{"compound": "PbCdNa2", "space_group": "F-43m, cubic", "method": "DFT-LDA", "near-Fermi-level density of states (DOS, window half-width ≈ 0.2 eV) [states/eV per atom]": 0.230, "average Fermi velocity [10⁵ m/s]": 6.830}
{"compound": "stishovite (SiO2)", "system": "(101) surface, film thickness 9.0 Å", "method": "non-SCC DFTB (tight binding)", "surface energy per unit area [J/m²]": 1.93, "observed": "SiO2 (phase not stated): mean surface energy 0.307 J/m² (silica)"}
{"compound": "Sc6Ga2BAl3N12", "space_group": "P31m", "method": "GGA-PBE", "remark": "doubtful: it includes the strain energy of another functional's geometry", "formation energy from the elements [eV per atom]": -1.25}
{"compound": "Sn3Si3N8", "space_group": "P-6", "system": "neutral N vacancy (next to 2 Si), 28-atom cell", "method": "r²SCAN", "remark": "doubtful", "total magnetization of the cell [μB]": 0.333, "largest local magnetic moment (spin contribution) [μB]": 0.046}
{"compound": "ordered In0.5Al0.5Sb(11-20) surface", "space_group": "R3m, rhombohedral", "system": "film thickness 9.0 Å", "method": "HSE06@PBE", "VBM depth below vacuum [eV]": 4.99}
{"compound": "ordered CdS0.5Te0.5", "space_group": "P3m1, trigonal", "system": "neutral Li_{i} center, -0.75% biaxial epitaxial strain on (0001) (ordered-phase indexing), 36-atom simulation cell", "method": "GGA-PBEsol", "maximum host-atom displacement [angstrom]": 0.163}
{"compound": "Na(0001) surface", "space_group": "P63/mmc, hexagonal", "system": "film thickness 6.2 Å", "method": "r2SCAN+D3(BJ)", "surface energy per unit area [J/m²]": 0.26, "observed": "Na (Im-3m): mean surface energy 0.234 J/m² (estimated from the liquid's surface energy at the melting point)"}
{"compound": "Ge2N2O", "space_group": "Imm2", "system": "(110) surface, 11.8 Å film", "method": "GGA-PBE", "VBM depth below vacuum [eV]": 6.82}
{"compound": "CdCl2-type CoCl2", "system": "two-dimensional crystal, 3-layer-thick film", "method": "HSE", "remark": "doubtful: the differences between the cells may be largely numerical noise or rounding", "VBM depth below vacuum [eV]": 7.94}
{"compound": "MoSeTe", "space_group": "Pmma, orthorhombic", "system": "two-dimensional crystal, 2-layer-thick film", "method": "GLLB-SC", "computed E_g^dir [eV]": 1.466}
{"compound": "Zr3GeO8", "space_group": "I-42m", "method": "GGA-PBE", "a-axis length [angstrom]": 5.048, "unit cell dimension c [angstrom]": 10.59, "observed": "a = 5.005, c = 10.55 Å (neutron diffraction)"}
{"compound": "ordered Ba0.5Sr0.5Cl2", "space_group": "P4/mmm, tetragonal", "system": "neutral V_{Ba} center, relative to the pure elements, supercell of 24 atoms", "method": "MACE-MPA-0 (machine-learned potential)", "formation energy E_f [eV]": 9.43}
{"compound": "ordered BiI0.5Br0.5", "space_group": "C2/m, monoclinic", "method": "PBE+D3(BJ)", "atomic volume [Å3/atom]": 37.4}
{"compound": "ordered ZnIn0.5Ga0.5AlO4", "space_group": "C2/m, monoclinic", "method": "r²SCAN", "computed E_gap [eV]": 3.18}
{"compound": "TiSnSe3S", "system": "sheet", "method": "GGA-PBE", "work function φ [eV]": 5.80}
{"compound": "CoIr2", "space_group": "C2/c", "system": "(001) surface, 6.5 Å film", "method": "GGA-PBEsol", "near-Fermi-level density of states (DOS, window half-width ≈ 0.2 eV) [states/eV per atom]": 1.286, "spin polarization around the Fermi energy [%]": -11.53}
{"compound": "Pd(111) surface", "system": "film thickness 13.4 Å", "method": "EAM (force field)", "surface energy per unit area [J/m²]": 1.51, "observed": "Pd (fcc, Fm-3m): mean surface energy 2.1 J/m²"}
{"compound": "CdSe", "system": "thin film exposing the (110) face, ~9 Å thick, outermost Se replaced by Te", "method": "HSE06@PBE", "computed E_gap [eV]": 1.86}
{"compound": "PtGe2", "space_group": "Pnnm", "system": "(001) surface, 7.3 Å film", "method": "DFT-LDA", "remark": "doubtful: it includes the strain energy of another functional's geometry", "surface energy per unit area [J/m²]": 1.37}
{"compound": "MoTi4N5", "space_group": "C2/m, monoclinic", "system": "neutral V_{N} center (next to 2 Mo and 4 Ti), supercell size: 30 atoms", "method": "GGA-PBEsol", "near-Fermi-level density of states (DOS, window half-width ≈ 0.4 eV) [states/eV per atom]": 0.400}
{"compound": "PbAg(110) surface", "space_group": "Pm-3m, cubic", "system": "film thickness 10.4 Å", "method": "GGA-PBE", "average nearest-neighbour interatomic distance [angstrom]": 3.098, "distance between the top and bottom atomic planes of the slab [angstrom]": 7.890, "minimum interatomic distance [angstrom]": 3.086}
{"compound": "MoW2NbSe8", "space_group": "Pmm2, orthorhombic", "system": "Ga_{W} center (site 2 of 2), sublattice concentration 1/4", "method": "PBE+D3(BJ)", "substitution energy [eV]": 2.88}
{"compound": "Ta2W2CN3", "space_group": "Imm2", "method": "GGA-PBEsol", "atomic volume [Å3/atom]": 10.4}
{"compound": "SeS", "space_group": "P4/mmm", "method": "DFT-LDA", "a-axis length [angstrom]": 3.717, "unit cell dimension c [angstrom]": 2.730, "D_calc [g/cm³]": 4.888, "average nearest-neighbour interatomic distance [angstrom]": 2.629, "minimum interatomic distance [angstrom]": 2.629, "observed": "SeS (phase not stated): density 3.056 g/cm³ (273 K)"}